| crystal | symmetry | case | experimental value | theory | remark | CBM depth below vacuum [eV] |
|---|---|---|---|---|---|---|
| beta-InSe | P63/mmc | sheet, 2 layers | InSe (layered, R3m): electron affinity = 4.45 eV (few layers) | HSE06@PBE | - | 4.35 |
| CaC2-type BaO2 | - | (110) facet, 8.0 Å slab | - | HSE06@PBE | doubtful: the cell, or its vacuum, may be too small for this result | 0.75 |
| tetragonal MgHfN2 | I-42d | (110) facet, 3.4 Å slab | - | PBE | - | 2.71 |
| BN | - | 2D sheet | - | LDA | - | 1.48 |
| ZrO2 | - | slab cut parallel to the (100) plane, thickness ≈ 8 Å, S substituted for the outermost O | - | r²SCAN+rVV10 | - | 5.22 |
| GeBiSbTe4 | P2/m | sheet, 1 layer | - | LDA | - | 4.38 |
| rhombohedral GaInO3 | R-3 | (10-11) facet, 8.6 Å slab | - | r²SCAN+D3(BJ) | - | 4.81 |
| trigonal ZrSiC2 | P3m1 | (11-20) facet, 6.6 Å slab | - | PBEsol | doubtful: the cells may differ in a second way, such as a distortion that only some of them made, so their differences needn't come from the stated change | 3.06 |
| TiSiO4 | Cmmm | (100) surface, 12.6 Å film | - | PBEsol+U | - | 5.91 |
| rhombohedral Be3ZnS2Se2 | R3m | (11-20) facet, 7.2 Å slab | - | HSE06 | - | 3.03 |
| AgNO2 | Imm2 | sheet, 3 layers | - | rVV10 | - | 5.77 |
| rock-salt KF | - | (110) facet, 20.6 Å slab | - | r²SCAN+D3(BJ)-ATM | - | 0.41 |